First-principles data

Calculations on NiAg (Pm3̄m, cubic) with SevenNet-0 (machine-learned potential) yield a volume per atom of 14.0 Å3/atom. With PBE+U, we obtain for Y₃FeO₆ (Cmc2₁, orthorhombic) a magnetic moment of 0.50 μB per atom. With PBE, we obtain for ordered Hf₀.₅Zr₀.₅O₂ (Pmmn, orthorhombic) a volume per atom of 11.4 Å3/atom. With WC, we obtain for AuNiIn8 (C222) (remark: doubtful: the k-mesh, or the interpolation on it, may be too coarse) a density of states within about 0.2 eV of the Fermi energy of 0.464 states/eV per atom. With LDA, we obtain for ZrGeO₄ (P4/nbm, tetragonal) a calculated band-gap energy of 3.52 eV. With PET-OMat-S (machine-learned potential), we obtain for 6H-SiC (P6₃mc, hexagonal) (started as P63mc) an energy relative to the R3m phase of -1.06 meV per atom. Calculations on CrMoO6 (P4/mmm) with PBEsol yield a ρ of 4.007 g cm⁻³, a mean NN distance of 1.828 angstrom, a unit-cell parameter a of 3.708 angstrom, a cell parameter along the c axis of 7.353 angstrom and a mean bond length between the Cr site and its 6 nearest neighbours of 1.830 angstrom. With optB88-vdW, we obtain for Ta (Im3̄m, cubic) (+3% biaxial strain in the (110) plane) a volume per atom of 18.6 Å3/atom. Measurements on unstrained Ta (Im-3m) find a volume of 18.01 Å³/atom (diffraction). Calculations on Co8Sb3As (P4mm) (spins ferromagnetic) with optB86b-vdW yield a density of states within about 0.4 eV of the Fermi energy of 1.376 states/eV per atom, a spin polarisation near the Fermi level of -39.46 % and a maximum atom-resolved spin moment of 1.064 μB. Calculations on a 2D slab of ordered AlSe₀.₅S₀.₅ with PBE yield a valence band maximum below the vacuum level of 5.97 eV. With PBEsol, we obtain for CoNi₄Si₁₀ (Immm, orthorhombic) (+2% biaxial strain in the (010) plane, other dimensions held) (remark: doubtful: the average over energy may be far from the value at the Fermi level itself, and can even change the other way) a density of states within about 0.4 eV of the Fermi energy of 0.240 states/eV per atom. Calculations on a 2D slab of GeSb₂S₄ with HSE06 yield a calculated smallest valence-to-conduction band gap at the same k-point of 0.646 eV. Calculations on Pb₂Si₃C₃Sn₂ (R3m, rhombohedral) with rev-vdW-DF2 yield a volume per atom of 19.1 Å3/atom. Calculations on InCu₇O₄ (P2/m, monoclinic) (+3% biaxial strain in the (100) plane, other dimensions held) with PBE yield a mean NN distance of 1.952 angstrom, a shortest Cu nearest-neighbour distance of 1.875 angstrom and a first-shell Cu bond distance (max.) of 1.935 angstrom. Calculations on a sheet of VSSe with PBE (remark: doubtful) yield an E_vac − EF of 5.36 eV. Calculations on Ge₂SnS₂Te (Imm2, orthorhombic) with AM05 yield a calculated band-gap energy of 0.00 eV. Calculations on CaHfO₂S (P4/mmm, tetragonal) with SevenNet-l3i5 (machine-learned potential) yield a Voigt–Reuss–Hill shear modulus of 63.20 GPa, a VRH Young's modulus of 159.9 GPa, an elastic stiffness c11 of 344.8 GPa, an elastic stiffness c12 of 84.78 GPa, an elastic stiffness c13 of 36.17 GPa and an elastic stiffness c33 of 135.2 GPa. With PBE, we obtain for SrMn₄Cu₅Zn₂ (P4/mbm, tetragonal) a unit-cell parameter a of 8.462 angstrom and a cell parameter along the c axis of 5.227 angstrom. With PBEsol, we obtain for InGaMgO₄ (R3m, rhombohedral) (+0.5% uniaxial strain along [0001]) an electron effective mass m* of 0.24 m0. Calculations on BeZnO₂ (Pmn2₁, orthorhombic) (-3% biaxial strain in the (001) plane, other dimensions held) with PBE yield a calculated smallest valence-to-conduction band gap at the same k-point of 2.414 eV. With MACE-MPA-0 (machine-learned potential), we obtain for CdNiO2 (P3m1) (remark: doubtful: it relaxed to a cell whose proportions differ from the given one's by over 8%) an incompressibility of 96 GPa. Calculations on Hf2N2S (P63/mmc) (-1.5% biaxial strain in the (0001) plane) with RPBE yield a calculated smallest valence-to-conduction band gap at the same k-point of 2.204 eV. Calculations on Na₂MgSiO₄ (C222₁, orthorhombic) with LAK (remark: doubtful: it includes the strain energy of another functional's geometry) yield a ΔHf of -2.74 eV per atom. Calculations on Li₃CrNi₄O₈ (C2/m, monoclinic) with r²SCAN yield a maximum atom-resolved spin moment of 2.410 μB. Calculations on ordered SnTe₁.₅S₀.₅ (Cm, monoclinic) with rev-vdW-DF2 yield a calculated band-gap energy of 0.00 eV. Calculations on lonsdaleite (C) (P6₃/mmc, hexagonal) with PET-MAD-S 1.6 (machine-learned potential) yield a volume per atom of 5.7 Å3/atom. In experiments on it, the volume is 5.56 Å³/atom (diffraction). With HSE06@PBE, we obtain for AgLiCl₂ (R3̄m, rhombohedral) (-0.5% uniaxial strain along [0001]) a calculated band-gap energy of 4.15 eV. Calculations on ordered Ge₀.₂₅Si₀.₇₅O₂ (C2, monoclinic) (on the lattice of SnSi3O8) with PBE yield a calculated band-gap energy of 4.32 eV. Calculations on w-InN (+1.5% biaxial strain in the (0001) plane) with PBE yield a strain-induced change in total energy of 4.895 meV per atom and an average in-plane normal stress (+ tensile, − compressive) of 3.354 GPa. With PBE, we obtain for antiperovskite CdCNi₃ a ΔHf of -0.01 eV per atom. Calculations on CaSn3Se2S2 (P4/mmm) (-2% biaxial strain in the (001) plane) with PBEsol yield a volume per atom of 24.0 Å3/atom. Calculations on bcc Mo (started as bcc) with PBEsol yield a density of states within about 0.2 eV of the Fermi energy of 0.624 states/eV per atom and an average electron speed at the Fermi level of 7.882 10⁵ m/s.